DFT results

AlGa5AsSb5 (#8); PBE; E_f: -0.17 eV/atom
TaV (Cmmm); PBEsol (remark: doubtful: it includes the strain energy of another functional's geometry); E_f: 0.10 eV/atom
CaC2 (#139); PET-OMat-S (machine-learned potential); E_f: -0.08 eV/atom; vs experiment: formation enthalpy -59.8 kJ/mol, or -0.207 eV/atom (C11, 298 K)
Ru2GaP (P21); r²SCAN (remark: doubtful: it includes the strain energy of another functional's geometry); E_f: -0.45 eV/atom
Pt5PdFeMn (#38); LAK (remark: doubtful: it includes the strain energy of another functional's geometry); E_f: -0.42 eV/atom
ordered Rb0.5K0.5Ba3 (#187); r²SCAN; E_f: 0.13 eV/atom
CdCs2SeSO6 (#160); SevenNet-l3i5+D3(BJ) (machine-learned potential); E_f: -1.47 eV/atom
beta-Li2SO4 (P21/c); PBE+D3(BJ); E_f: -1.86 eV/atom; vs experiment: formation enthalpy -1436.4 kJ/mol, or -2.1268 eV/atom (298.15 K, solution calorimetry)
Nb4C3 (R-3m); PET-OMat-S (machine-learned potential); E_f: -0.52 eV/atom
ordered Mo0.5W0.5GeSi (#109); PBEsol; E_f: -0.31 eV/atom
ordered Mg0.5Zn0.5O (#156); PBE+D3 (remark: doubtful: it includes the strain energy of another functional's geometry); E_f: -2.12 eV/atom
TiLuN2 (#123); PBE; E_f: -1.68 eV/atom
RuHfPb2O6 (#123); LDA (remark: doubtful: it includes the strain energy of another functional's geometry); E_f: -2.19 eV/atom
NiPtTe2 (#164); PBE; E_f: -0.20 eV/atom
FePSe3 (#148), free-standing 2D crystal, 1-layer slab; PBE+D3(BJ) (remark: doubtful); E_f: -0.08 eV/atom
W3Ge2Si4 (C2/m); MACE-MPA-0 (machine-learned potential); E_f: -0.21 eV/atom
2H-TaS2; MS2 (remark: doubtful: it includes the strain energy of another functional's geometry); E_f: -1.09 eV/atom; vs experiment: formation enthalpy -354 kJ/mol, or -1.223 eV/atom (powder, Kubaschewski's thermochemical tables)
SnTiCd2O6 (#146); PBE (remark: doubtful: it includes the strain energy of another functional's geometry); E_f: -1.82 eV/atom
PI3 (#148); PET-OMAD-S+D3(BJ) (machine-learned potential); E_f: -0.47 eV/atom; vs experiment: PI3 (P63): formation enthalpy -45.2 kJ/mol (298 K)
NbP (#109); r²SCAN; E_f: -1.11 eV/atom
ordered Cd0.5Zn0.5SnO3 (#146); PBE; E_f: -1.46 eV/atom
ordered Sn0.5Ge0.5O2 (#14); PBEsol; E_f: -1.73 eV/atom
SbSI (#11); r²SCAN (remark: doubtful: it includes the strain energy of another functional's geometry); E_f: -0.42 eV/atom; vs experiment: SbSI (phase not stated): formation enthalpy -25.4 kcal/mol (vapour pressure measurement)
BiSr2 (#139); PBEsol; E_f: -0.80 eV/atom